Calculated properties

HSE06 run on rhombohedral Mg2Pb3S4Se in #160 finished: volume = 30.2 Å³/atom
LDA run on cubic CuPtY2 in #225 finished: volume = 19.6 Å³/atom
HSE06 run on rhombohedral Pb2SeSn2Te3 in #160, +1% equibiaxial strain in (0001) finished: volume = 32.3 Å³/atom
PBEsol run on monoclinic Ge2PbSTe2 in #8 finished: volume = 26.1 Å³/atom
HSE06 run on tetragonal FePdPtTa in #119, +2% equibiaxial strain in (001) finished: volume = 15.2 Å³/atom
PBEsol run on tetragonal Cu2NbRu in #123 finished: volume = 13.4 Å³/atom
r²SCAN+SOC run on tetragonal AlLuSi in #109 finished: volume = 19.1 Å³/atom
TM run on cubic Ca3O5Si in #215 finished: volume = 13.7 Å³/atom [experiment: Ca3O5Si (Cm): volume = 13.36 Å³/atom (diffraction)]